Computed values

coesite (silica) (under uniaxial strain of -0.8% in the [001] direction) was studied in HSE06, where its lattice constant a equals 7.179 Å, its lattice constant b equals 12.45 Å, its lattice constant c equals 7.126 Å, its density equals 2.883 g/cm³, its mean distance to the nearest neighbour equals 1.610 Å and its shortest distance from Si to its first shell of neighbours equals 1.601 Å. When SiO2 (moganite, monoclinic I2/a, C2/c) is measured, a = 8.711, b = 4.864, c = 10.714 Å (100 K, synchrotron X-ray powder diffraction, on the paper's own axes). When unstrained SiO2 (α tridymite, C2/c) is measured, the density is 2270 kg/m³.
BiSc₄Se₃ (space group Pmmm) (under uniaxial strain of +2.4% in the [010] direction) was studied in HSE06, where its density of states within about 0.2 eV of the Fermi level equals 0.457 states/eV per atom, its energy relative to the unstrained cell equals 6.737 meV/atom and its uniaxial stress, positive in tension equals 3.881 GPa.
Within PBEsol, B2 NiTi (space group Pm-3m) is found to have a volume of 13 Å³/atom. Experimentally, NiTi (P21/m) has a volume of 13.68 Å³/atom (diffraction).
Ge₅S₈Sn₃ (space group Cm) was studied in PBEsol, where its formation energy equals -0.4 eV/atom.